Task: estimate the PET-MAD-S 1.6 (machine-learned potential) result for InAl5P6 [Pmm2, No. 25].
Answer: incompressibility 77 GPa

Q: What does PET-MAD-S 1.6 (machine-learned potential) give for NbAs [I41md]?
A: The incompressibility is 155 GPa.
When it is measured, the bulk modulus is 180 GPa (tetragonal, high-pressure XRD).

Q: What does PBE give for LaSe [Fm-3m] (on the lattice of LaTe)?
A: The incompressibility is 26 GPa.
Experiment gives unstrained LaSe (Fm-3m) a bulk modulus of 74 GPa (powder, synchrotron X-ray diffraction in a diamond anvil cell).

Task: estimate the PBE result for B2 AgMg [Pm-3m, No. 221].
Answer: incompressibility 64 GPa
In the lab, it shows a bulk modulus of 67.6 GPa (beta', single crystal, 150 K, from single-crystal elastic constants).

Q: What does PET-OMat-S (machine-learned potential) give for Cr3SnO [P-4m2] (remark: doubtful)?
A: The incompressibility is 60 GPa.

Q: What does PET-OMAD-S (machine-learned potential) give for anti-Ruddlesden–Popper Ca4Bi2O?
A: The incompressibility is 47 GPa.

Q: What does MACE-MPA-0 (machine-learned potential) give for WC-type TaC [P-6m2]?
A: The incompressibility is 301 GPa.
In the lab, TaC (Fm-3m) shows a bulk modulus of 330 GPa.

Task: estimate the PET-MAD-S 1.6+D3(BJ) (machine-learned potential) result for Be2Zn3S4Se [R3m, No. 160].
Answer: incompressibility 80 GPa

Task: estimate the PET-OMat-S (machine-learned potential) result for cubic PbHfO3 [Pm-3m].
Answer: incompressibility 166 GPa
As measured, PbHfO3 (orthorhombic perovskite, Pbam) has a bulk modulus of 142 GPa.

Task: estimate the MACE-MPA-0 (machine-learned potential) result for RuNi3Si8 [Cmmm, No. 65].
Answer: incompressibility 160 GPa

Q: What does PBE give for InGaPAs [Pmm2, No. 25]?
A: The incompressibility is 59 GPa.

Q: What does MACE-MPA-0 (machine-learned potential) give for RuIrO4 [P2_1/c, No. 14]?
A: The incompressibility is 270 GPa.

Task: estimate the PET-OMat-S (machine-learned potential) result for Cs2HfPCl [P-6m2, No. 187].
Answer: incompressibility 27 GPa

Task: estimate the SevenNet-l3i5 (machine-learned potential) result for alpha-MnS [Fm-3m] (remark: not the ground state).
Answer: incompressibility 50 GPa
Experiment gives it a bulk modulus of 72 GPa (alabandite, powder, isothermal, static compression).

Task: estimate the revPBE result for O3-NaCoO2 [R-3m].
Answer: incompressibility 137 GPa

Q: What does r2SCAN give for zinc-blende MgSe [F-43m]?
A: The incompressibility is 50 GPa.
Measurements on MgSe (Fm-3m) find a bulk modulus of 62.8 GPa (powder, energy-dispersive X-ray diffraction under pressure).

Task: estimate the r²SCAN+D3(BJ) result for Be2BiI [P3m1, No. 156].
Answer: incompressibility 26 GPa

Task: estimate the SevenNet-l3i5 (machine-learned potential) result for GeZr2O6 [C2, No. 5] (remark: doubtful).
Answer: incompressibility 69 GPa

Q: What does MACE-MPA-0 (machine-learned potential) give for Ta2S5 [Pbam, No. 55]?
A: The incompressibility is 24 GPa.

Task: estimate the PET-OMat-S (machine-learned potential) result for Ti3NbCo8 [P-4m2].
Answer: incompressibility 184 GPa

Task: estimate the PET-OMAD-S (machine-learned potential) result for In3AlP4 [P3m1, No. 156].
Answer: incompressibility 69 GPa

Task: estimate the SevenNet-0 (machine-learned potential) result for NbSiC2 [P3m1].
Answer: incompressibility 222 GPa

Q: What does Stillinger-Weber (force field) give for Hg3ZnSe4 [P3m1, No. 156]?
A: The incompressibility is 55 GPa.

Task: estimate the PET-OMAD-S+D3(BJ) (machine-learned potential) result for CdSe [P3221] (remark: doubtful).
Answer: incompressibility 80 GPa
When CdSe (P63mc) is measured, the bulk modulus is 53 GPa.

Q: What does PBEsol give for Ag2InScO4 [P-3m1]?
A: The incompressibility is 131 GPa.

Task: estimate the PET-MAD-S 1.6 (machine-learned potential) result for In2Ga5As7 [Cm] (Cm order with 48% unlike pairs).
Answer: incompressibility 60 GPa

Q: What does rVV10 give for boron nitride (BN) [P-6m2, No. 187]?
A: The incompressibility is 136 GPa.
In experiments on BN (zincblende, F-43m), the bulk modulus is 382 GPa (angle-dispersive XRD).

Task: estimate the SevenNet-0 (machine-learned potential) result for Ga6P5As [R3, No. 146].
Answer: incompressibility 72 GPa

Task: estimate the SevenNet-l3i5 (machine-learned potential) result for Hf3VO8 [C2/m].
Answer: incompressibility 212 GPa

Q: What does LDA give for rock-salt AgBr [Fm-3m]?
A: The incompressibility is 64 GPa.
When it is measured, the bulk modulus is 40.5 GPa.

Task: estimate the r2SCAN result for delta-niobium nitride.
Answer: incompressibility 325 GPa
In the lab, it shows a bulk modulus of 292 GPa (single crystal, from measured single-crystal elastic constants).

Q: What does MACE-MPA-0 (machine-learned potential) give for ZnCdFe4O8 [F-43m, No. 216] (remark: not the ground state)?
A: The incompressibility is 155 GPa.